Simulation summary

VWO4 (Pna21) by r2SCAN+U => average volume per atom 10.6 A^3/atom
NaPb2PuBr8 (#2) by r2SCAN+U => average volume per atom 35.8 A^3/atom
CuHg2GaTe4 (I-42m) by r2SCAN+rVV10 => average volume per atom 30.6 A^3/atom
FeV3O8 (Cm) by r2SCAN+U => average volume per atom 11.5 A^3/atom
Mg6In2Ga (P-62m) by DFT (r2SCAN) => average volume per atom 21.7 A^3/atom
CoZn6 (Cmmm) by DFT (r2SCAN) => average volume per atom 14.1 A^3/atom
1T-TiTe2 by r2SCAN+rVV10 => average volume per atom 27.3 A^3/atom; vs expt.: volume = 26.76 Å³/atom (diffraction)
Cr2SnTe4 (Fd-3m) by r2SCAN+rVV10 => average volume per atom 29.8 A^3/atom
CaLaN (#156) by r2SCAN+rVV10 => average volume per atom 24.2 A^3/atom
C2H10CeCl3O3 (#2) by r2SCAN+rVV10 => average volume per atom 11.9 A^3/atom; vs expt.: volume = 12.31 Å³/atom (150 K, diffraction)
NaCu2HfCl8 (#2) by r2SCAN+U+rVV10 => average volume per atom 23.7 A^3/atom
BaNi2InSn (#129) by DFT (r2SCAN) => average volume per atom 22.3 A^3/atom
HfTi12Sn3 (Pmmm) by DFT (r2SCAN) => average volume per atom 18.3 A^3/atom
WNi6Al (P4/mmm) by DFT (r2SCAN) => average volume per atom 11.3 A^3/atom
Mg2Rh5B2Sb (#127) by DFT (r2SCAN) => average volume per atom 13.5 A^3/atom
Sr2SeAt2 (#164) by r2SCAN+rVV10 => average volume per atom 40.1 A^3/atom
BrF4·2HF (#7) by r2SCAN+rVV10 => average volume per atom 12.4 A^3/atom
CsZnVCl6 (#5) by r2SCAN+U+rVV10 => average volume per atom 29.4 A^3/atom
TiIr4Zn2Ga (#123) by DFT (r2SCAN) => average volume per atom 13.8 A^3/atom
Zr5Fe4Pd (#123) by DFT (r2SCAN) => average volume per atom 17.1 A^3/atom
Cs3Pb2NpTe6 (#12) by r2SCAN+rVV10 => average volume per atom 41.1 A^3/atom
Ba2In4Ga3Al (#115) by DFT (r2SCAN) => average volume per atom 26.3 A^3/atom
MgNbPd6 (#123) by DFT (r2SCAN) => average volume per atom 15.2 A^3/atom
Ca3Hf2TiAs6 (#12) by DFT (r2SCAN) => average volume per atom 22.3 A^3/atom
MnAl5 (#51) by DFT (r2SCAN) => average volume per atom 15.3 A^3/atom
DyMo2SbO9 (#15) by DFT (r2SCAN) => average volume per atom 15.5 A^3/atom
ZnPdO3 (#148) by DFT (r2SCAN) => average volume per atom 10.6 A^3/atom
NbO2 (P2/c) by DFT (r2SCAN) => average volume per atom 11.6 A^3/atom; vs expt.: NbO2 (I41/a): volume = 11.72 Å³/atom (diffraction)
CsCu2GeF8 (C2/m) by DFT (r2SCAN) => average volume per atom 15.0 A^3/atom
Sc5Sn3 (#140) by DFT (r2SCAN) => average volume per atom 23.3 A^3/atom; vs expt.: Sc5Sn3 (P63/mcm): volume = 22.85 Å³/atom (diffraction)
NiRuGa2 (#225) by DFT (r2SCAN) => average volume per atom 12.8 A^3/atom
Cs2LiGdBr6 (Fm-3m) by r2SCAN+rVV10 => average volume per atom 33.3 A^3/atom